Calculated properties

indium oxide fluoride (InOF) (Fddd) | r2SCAN+D3(BJ)-ATM | volume per atom: 13 A^3/atom [experiment: volume = 12.48 Å³/atom (diffraction)]
nickel monosilicide (NiSi) (Pmmn) | PET-OMat-S (machine-learned potential) | volume per atom: 12 A^3/atom [experiment: NiSi (Pnma): volume = 12.15 Å³/atom (diffraction)]
IrCo2Si6 (P-3m1), at 5 GPa | SevenNet-l3i5 (machine-learned potential) | volume per atom: 13 A^3/atom
zinc-blende ZnS (F-43m), -1.5% biaxial strain in the (001) plane | Stillinger-Weber (force field) | volume per atom: 20 A^3/atom [experiment: unstrained ZnS (F-43m): volume = 20.51 Å³/atom (diffraction)]
PbSi7 (R3m) | r2SCAN | volume per atom: 22 A^3/atom
Nb4TiN5 (I4/mmm) | PBE | volume per atom: 11 A^3/atom
AlB5As6 (Amm2) | GFN1-xTB (tight binding) | volume per atom: 17 A^3/atom
MgLu4Pd2Zn (R-3m) | PBE | volume per atom: 22 A^3/atom
cubic perovskite potassium metaniobate, -1.5% biaxial strain in the (110) plane | PBEsol | volume per atom: 13 A^3/atom [experiment: unstrained KNbO3 (P4mm): volume = 12.98 Å³/atom (diffraction)]
dimercury diiodide (HgI) (Fm-3m) | LDA | volume per atom: 30 A^3/atom [experiment: HgI (I4/mmm): volume = 35.39 Å³/atom (diffraction)]
Sc2InGaO6 (R3), -2% biaxial strain in the (11-20) plane | PBEsol | volume per atom: 11 A^3/atom
NbSiC2 (R3m) | AM05 | volume per atom: 12 A^3/atom